Calculated properties

- B<sub>2</sub>AsP (I-42d): r2SCAN crystal density 4.19 g/cm3, E<sub>hull</sub> (compound itself excluded from the hull) 17 meV atom⁻¹, crystal binding energy relative to isolated atoms 4.95 eV atom⁻¹
- Y-124 (Y-124): r2SCAN largest atom-resolved magnetic moment 0.48 μ_B, magnetic polarization J 0.00 T, absolute DOS spin polarization at E<sub>F</sub> 0.0 %
- AuBF<sub>4</sub> (Cmcm): r2SCAN crystal density 5.17 g/cm3, E<sub>hull</sub> (compound itself excluded from the hull) 63 meV atom⁻¹, crystal binding energy relative to isolated atoms 4.38 eV atom⁻¹
- Sb<sub>2</sub>Te<sub>3</sub> (antimony(III) telluride) (C2/m): r2SCAN+D4 net magnetic moment μ 0.00 μ_B/atom
- YPt<sub>2</sub>Ge<sub>2</sub> (P4/nmm): r2SCAN crystal density 11.25 g/cm3, E<sub>hull</sub> (compound itself excluded from the hull) 16 meV atom⁻¹, crystal binding energy relative to isolated atoms 5.58 eV atom⁻¹, D(E<sub>F</sub>) 0.50 per eV per atom
- ordered Sn<sub>0.5</sub>Ge<sub>0.25</sub>Si<sub>0.25</sub> (I-42d): r2SCAN crystal density 5.02 g/cm3, E<sub>hull</sub> (compound itself excluded from the hull) 91 meV atom⁻¹, crystal binding energy relative to isolated atoms 3.68 eV atom⁻¹
- Sr<sub>2</sub>FeWO<sub>6</sub> (strontium iron tungstate) (P2<sub>1</sub>): r2SCAN+U largest atom-resolved magnetic moment 3.35 μ_B, magnetic polarization J 0.00 T, lowest energy among non-FM spin configurations, referenced to FM -42 meV per magnetic atom [experimental value: Sr2FeWO6 (P21/c): ordered moment 3.86 μB (for Fe, 10 K, neutron powder diffraction)]
- Cs<sub>2</sub>NiI<sub>6</sub> (Fm-3m): r2SCAN+rVV10 formation enthalpy -0.88 eV atom⁻¹
- SrGa2P2 (P63/mmc): HSE06 theoretical band gap 0.64 eV
- RbLi6Se3 (R-3m, rhombohedral): r2SCAN formation enthalpy -1.18 eV atom⁻¹
- SrRu2Ge2 (I4/mmm): r2SCAN crystal density 7.50 g/cm3, E<sub>hull</sub> (compound itself excluded from the hull) -101 meV atom⁻¹, D(E<sub>F</sub>) 0.36 per eV per atom
- CuRh<sub>2</sub>O<sub>4</sub> (I4<sub>1</sub>/amd): r2SCAN crystal density 7.27 g/cm3, E<sub>hull</sub> (compound itself excluded from the hull) 15 meV atom⁻¹, crystal binding energy relative to isolated atoms 4.59 eV atom⁻¹, D(E<sub>F</sub>) 0.33 per eV per atom
- CaUO<sub>3</sub> (Pnma): r2SCAN+rVV10 formation enthalpy -3.44 eV atom⁻¹
- AgCd<sub>2</sub>Xe<sub>2</sub>I<sub>5</sub> (Cm): r2SCAN+D4 volume per atom 46.2 Å3/atom
- LuFe<sub>4</sub>As<sub>2</sub> (P4<sub>2</sub>/mnm): r2SCAN volume per atom 14.8 Å3/atom
- NaCuTe (P4/nmm): PBE net magnetic moment μ 0.00 μ_B/atom